Simulation summary

PBE+D3(BJ) run on Ag₂PbSiO₄ in Pmmm finished: electronic density of states near the Fermi level (within about 0.2 eV) = 0.204 states/eV per atom
PBE run on Pb2ZrTiO6 in Imm2, +1.5% shear strain between [001] and [010] finished: calculated Eg (direct) = 2.737 eV
PBE run on CdZnW2O8 in P2, +1.2% uniaxial strain along [100] (remark: doubtful) finished: direction-averaged hole mass mh (harmonic mean) = 2.518 m_e
LDA run on Ba₂SnTiO₆ in P4mm, under +4.5% shear between [001] and [100] finished: effective mass of electrons = 0.50 m_e
PBEsol run on zinc-blende cadmium telluride in F-43m (remark: without LO-TO splitting) finished: highest Γ-point phonon frequency = 143 cm^-1; vs observed: highest zone-centre phonon 141 cm⁻¹ (Raman scattering)
HSE06@PBE run on ordered Mg₀.₅Zn₀.₅O in P3m1, -2.25% biaxial strain in (0001), no Poisson relaxation finished: calculated Eg (direct) = 3.722 eV; vs observed: Mg0.5Zn0.5O (alloy, P63mc): band gap 4.5 eV (film)
LDA run on Mg3Hg3Zn2Se8 in Cmm2 finished: calculated Eg (direct) = 0.681 eV
r²SCAN run on Pb3SnTi2O9 in Cmmm (remark: doubtful) finished: direction-averaged hole mass mh (harmonic mean) = 0.533 m_e
MACE-MPA-0 (machine-learned potential) run on ordered Na₀.₅Li₀.₅BiO₃ in R3 finished: incompressibility = 45 GPa
PBE+D3(BJ) run on Hf₂ZrSe₄Te₂ in C2/m, +3.6% (100) biaxial strain finished: a-axis lattice constant = 14.25 Å, lattice parameter b = 3.906 Å, lattice parameter c = 9.336 Å, crystal density = 6.841 g cm⁻³, average nearest-neighbor distance ⟨dNN⟩ = 2.713 Å, smallest first-neighbour distance of hafnium = 2.653 Å
PBEsol run on bismuth selenide, nanosheet, strained +0.8% along both in-plane axes finished: ionisation energy = 5.66 eV
PET-OMAD-S (machine-learned potential) run on PbZn₂PAs in P4mm finished: elastic modulus C11 = 88.17 GPa, elastic modulus C12 = 21.73 GPa, elastic modulus C13 = 41.07 GPa, elastic modulus C33 = 80.05 GPa, elastic modulus C44 = -10.18 GPa
PBEsol run on TiNbCAl in R3m, with the lattice vectors of TiNbCSi finished: electronic density of states near the Fermi level (within about 0.2 eV) = 0.340 states/eV per atom, mean magnitude of the group velocity on the Fermi surface = 3.388 10⁵ m/s
PET-OMAD-S (machine-learned potential) run on ordered Bi₂Se₁.₅Te₁.₅ in C2 finished: volume per atom = 30.5 A^3/atom
r²SCAN run on In4Se3S in Pm-3m, +3% uniaxial strain along [111] (remark: without LO-TO splitting) finished: highest Γ-point phonon frequency = 150 cm^-1
revPBE+D3(BJ) run on CdCu₃O₄ in Pm, P = 15 GPa finished: calculated electronic band gap = 0.00 eV
PET-OMat-S (machine-learned potential) run on lead zirconate in Cmcm, +1.6% uniaxial strain parallel to [100] finished: volume per atom = 14.6 A^3/atom; vs observed: unstrained PbZrO3 (Pbam): volume 14.25 Å³/atom (300 K, diffraction)
PBEsol run on Cu₄OS in P-43m, uniaxial strain ∥ [111]: +2%, transverse dimensions constant finished: min. optical phonon freq. at Γ (imag. as negative) = 23.24 cm^-1
LDA run on ordered In₀.₅Ga₀.₅P₀.₅Sb₀.₅ in Pmm2 finished: volume per atom = 26.2 A^3/atom
PBEsol run on silicon carbide in P3m1, +2.4% (10-10) biaxial strain finished: E_strained − E_unstrained = 19.14 meV per atom, mean in-plane stress σ∥ (positive = tensile) = 12.14 GPa
LDA run on hexagonal molybdenum disilicide finished: formation energy = -0.56 eV per atom; vs observed: MoSi2 (I4/mmm): formation enthalpy -131.9 kJ/mol, or -0.4557 eV/atom (298 K)
r²SCAN run on HfSSe, nanosheet, strained +0.5% along both in-plane axes (remark: doubtful) finished: electron affinity χ = 4.88 eV
revPBE+D3(BJ) run on ZnAl2S4 in Fd-3m finished: incompressibility = 95 GPa
PBEsol run on In₂AlN₃ in P3m1 finished: volume per atom = 13.8 A^3/atom